Hf5C4N (C2/m) / LDA / density of states within about 0.4 eV of the Fermi energy 0.162 states/eV per atom
In2SbBi (I-42d, tetragonal), (110) surface plane, 9.4 Å thick film / HSE06 / ionisation energy 4.61 eV
NiFe3Zr2 (R-3m, rhombohedral) / PBEsol+DMFT (remark: not the ground state) / largest screened d-shell local moment in the paramagnetic phase 0.750 Bohr magnetons / largest instantaneous d-shell moment m_inst 1.936 Bohr magnetons
Rb2SeBr4 (I4/mmm, tetragonal), sulfur dopant on a bromine site, substitution level 1/16 / LDA / total magnetic moment per cell 1 Bohr magnetons / maximum local spin moment 0.468 Bohr magnetons
Ni4Au3In3 (P2/m) / r²SCAN / calculated bandgap energy 0.00 eV
In2Cu7FeMg2 (P21, monoclinic), middle pair / r²SCAN / density of states within about 0.4 eV of the Fermi energy 0.417 states/eV per atom / spin polarization near the Fermi level -8.68 % / total magnetic moment per cell 5.903 Bohr magnetons / maximum local spin moment 3.022 Bohr magnetons
La6AuAg (C2/m), Li substituting for Ag, 1 in 4 / PBEsol / substitution energy E_sub 0.50 eV
YSiO (R-3m) / PBEsol / V/N 16.8 Å³/atom
Pd5Fe2 (C2/c, monoclinic) / r²SCAN / net magnetization 1.17 μB/atom
TiWC2 (P31m, trigonal) / MACE-MPA-0 (machine-learned potential) / lowest ω_opt(Γ) (< 0 if imaginary) 83.51 cm⁻¹
Al7InP4As4 (Pm, monoclinic), neutral arsenic self-interstitial, 32 atoms/cell / WC / calculated occupied-unoccupied gap 0.000 eV
Be2Ge2P3Sb (C2, monoclinic) / SevenNet-l3i5 (machine-learned potential) / bulk modulus B0 78 GPa
AuAgIn2As4 (P-1, triclinic) / PBEsol / a 3.665 Å / cell parameter along the b axis 4.276 Å / lattice parameter c 6.088 Å / calculated density 8.003 g cm⁻³ / ⟨dNN⟩ 2.582 Å / average distance from Au to its 6 nearest neighbors 2.715 Å
Co3V, (0001)-oriented slab, around 14 angstroms thick, outermost cobalt swapped out for ruthenium / PBEsol / WF 5.33 eV
Fe3Al2Si3 (P-1) / HSE06 / a 4.528 Å / cell parameter along the b axis 6.247 Å / lattice parameter c 7.357 Å / calculated density 5.397 g cm⁻³ / ⟨dNN⟩ 2.269 Å / average distance from Al to its 13 nearest neighbors 2.675 Å; vs measured: a = 4.618, b = 6.325, c = 7.481 Å (polycrystal, 98% dense, powder XRD, on the paper's own axes)
V6Mo5Ir (Immm), neutral Mo-on-V antisite (8-fold site), 24-atom cell / HSE06 / density of states within about 0.4 eV of the Fermi energy 0.423 states/eV per atom
GaSc3 (Pm-3m, cubic), neutral gallium vacancy, 32 atoms/cell / PBEsol / density of states within about 0.4 eV of the Fermi energy 1.452 states/eV per atom
In2Nb5 (C2/m, monoclinic), (100) surface plane, 9.9 Å thick film / r2SCAN+SOC (remark: doubtful: it includes the strain energy of another functional's geometry) / E_surf 2.00 J m⁻²
orthorhombic perovskite NbKO3 / HSE06 / calculated maximum gap around the Fermi energy 3.422 eV / calculated occupied-unoccupied gap 3.422 eV
Ta3In (P4/mmm), (110) surface, 12.1 Å film / r2SCAN+D3(BJ) / E_surf 2.47 J m⁻²
Zn2Cd3S5 (Imm2, orthorhombic) / HSE12s / calculated minimum direct band gap 2.530 eV
WZrO4 (I41/amd, tetragonal), neutral neon at an interstitial site, 24 atoms/cell / r2SCAN-L / density of states within about 0.4 eV of the Fermi energy 0.630 states/eV per atom
AcLaS4, (010) film, about 8 Å thick (on the ordered crystal's own axes), with Sc for the outermost Ac / SOGGA / CBM depth below vacuum 3.61 eV
NiPtFe (C2, monoclinic), (100) surface plane, 8.5 Å thick film / HSE03 / density of states within about 0.2 eV of the Fermi energy 0.368 states/eV per atom / spin polarization near the Fermi level -32.28 % / maximum local spin moment 3.544 Bohr magnetons